First-principles data

When RbTi(CO3)2 (P-4n2) is calculated with r2SCAN+rVV10, the volume is 14 Å³ per atom.

When MgHgO$_2$ (R$\bar{3}$m) is calculated with HSE, the volume is 13 Å³ per atom.

When MnVBr$_6$ (R$\bar{3}$) is calculated with r2SCAN+U, the volume is 27 Å³ per atom.

When LiCaVO$_4$ (Cmcm) is calculated with r2SCAN+U, the volume is 13 Å³ per atom.

When CuO (P42/mmc) is calculated with GGA-PBE, the volume is 11 Å³ per atom. In the lab, CuO (C2/c) shows a volume of 10.13 Å³/atom (diffraction).

When potassium bromate (KBrO$_3$) (R3m) is calculated with r²SCAN, the volume is 17 Å³ per atom. In the lab, it shows a volume of 16.95 Å³/atom (diffraction).

When ScNbAl2 (I4/mmm) is calculated with r²SCAN, the volume is 18 Å³ per atom.

We ran r2SCAN+rVV10 on AgCuHgI$_4$ (I$\bar{4}$) and found that its volume is 34 Å³ per atom.

We ran r2SCAN+D4 on P$_2$S$_{16}$ (P1) and found that its volume is 27 Å³ per atom.

When CePtSi (P$\bar{6}$m2) is calculated with r²SCAN, the volume is 21 Å³ per atom.

We ran r²SCAN on sodium orthothioborate (Na$_3$BS$_3$) (C2/c) and found that its volume is 20 Å³ per atom. In the lab, it shows a volume of 20.90 Å³/atom (diffraction).

We ran r²SCAN on CuMnF$_6$ (I4/mmm) and found that its volume is 14 Å³ per atom.